DFT results

crystal & space group & case & theory & remark & volume [Å³/atom] & experiment \\
\hline
YLuGe$_{2}$ & Pmma & 1/1 SL & r2SCAN & - & 22 & - \\
scandium(III) telluride & I4$_{1}$md & - & SevenNet-0 (machine-learned potential) & - & 45 & Sc2Te3 (Fddd): volume 29.41 Å³/atom (298 K, diffraction) \\
HfZrFe7 & C2/m & 2 + 2 superlattice & PBEsol & - & 13 & - \\
Rh$_{3}$Mg$_{2}$In & P4/mmm & - & r2SCAN+D3(BJ)-ATM & - & 15 & - \\
TiPtCuAu & I-4m2 & - & EAM (force field) & doubtful: it relaxed to a cell whose proportions differ from the given one's by over 8% & 15 & - \\
LaYTa2O8 & Cm & 2 + 2 superlattice & PBEsol & - & 13 & - \\
LaCuHgAu & Amm2 & 1/1 SL & PET-MAD-S 1.6 (machine-learned potential) & - & 22 & - \\
TaTiRu$_{2}$ & Pccm & 2/2 SL & r2SCAN & - & 15 & - \\
Pb$_{2}$SeS & P4/nmm & 2/2 SL & LDA & - & 26 & - \\
NiIr$_{2}$Si$_{2}$ & P$\bar{3}$m1 & - & OFR2 & - & 13 & - \\
LiTlCl$_{4}$ & C2/m & - & LDA & - & 22 & - \\
SrAsH & R3m & - & MACE-MPA-0 (machine-learned potential) & - & 23 & - \\
Ti$_{4}$MnCr & Cmmm & 1/1 SL & PBEsol & - & 14 & - \\
ZnSnAsP & I2$_{1}$2$_{1}$2$_{1}$ & 1/1 SL & HSE06 & - & 24 & - \\
Pu$_{2}$Ir$_{3}$Rh$_{3}$B$_{4}$ & P6/mmm & 2/2 SL & PBEsol & - & 13 & - \\
NpGa$_{2}$ & P6/mmm & - & PBEsol & - & 18 & - \\